{"compound": "Ag2AuSn", "space_group": "Pmm2", "method": "MACE-MPA-0 (machine-learned potential)", "atomic volume [Å3/atom]": 19.5}
{"compound": "NdFe6Si6", "space_group": "P6/mmm", "method": "DFT-PBE", "a-axis length [Å]": 4.973, "unit cell dimension c [Å]": 7.907}
{"compound": "Pb2ZnN2", "space_group": "I4/mmm", "system": "pressure: 5 GPa", "method": "DFT (LDA)", "atomic volume [Å3/atom]": 16.2}
{"compound": "AuAg2Sb", "space_group": "P-6m2", "method": "DFT-PBEsol", "remark": "without LO-TO splitting", "highest Γ-point phonon frequency [1/cm]": 156}
{"compound": "β-Ge3N4", "space_group": "P63/m", "system": "-1.5% biaxial strain in the (0001) plane, other dimensions held", "method": "hybrid DFT (HSE06)", "theoretical energy band gap [eV]": 3.61}
{"compound": "diamond-cubic Ge", "space_group": "Fd-3m", "system": "pressure: 1.5 GPa", "method": "PBE0", "theoretical energy band gap [eV]": 1.41}
{"compound": "Lu2InN3", "space_group": "Immm", "method": "SCAN", "remark": "doubtful", "hole effective mass m_h* harmonically averaged over directions [m_e]": 0.576}
{"compound": "MnO", "space_group": "R-3m", "method": "CHGNet 0.3.0 (machine-learned potential)", "remark": "doubtful", "atomic volume [Å3/atom]": 11.4, "measured": "MnO (Fm-3m): volume = 10.98 Å³/atom (diffraction)"}
{"compound": "NiFe", "space_group": "Pmmn", "method": "DFT (LDA)", "theoretical energy band gap [eV]": 0.00}
{"compound": "ordered Hf0.5Zr0.5O2", "space_group": "I-42m", "method": "MACE-MPA-0 (machine-learned potential)", "total-energy difference E − E(ordered Pmmn) [meV atom⁻¹]": -0.602}
{"compound": "CdZn5S5Se", "space_group": "P3m1", "system": "-2% isotropic strain within the (11-20) plane", "method": "DFT-PBE", "perpendicular strain ε_⊥ along the (11-20) normal [%]": 1.822}
{"compound": "B2 FeAl", "method": "DFT (r2SCAN)", "mean density of states in a window of roughly ±0.2 eV centred on E_F [states/eV per atom]": 1.031, "average electron speed at the Fermi level [10⁵ m/s]": 3.193, "spin polarization near the Fermi level [%]": -81.64, "maximum local spin moment [μ_B]": 0.866, "measured": "ordered moment = 0 μB (for Fe)"}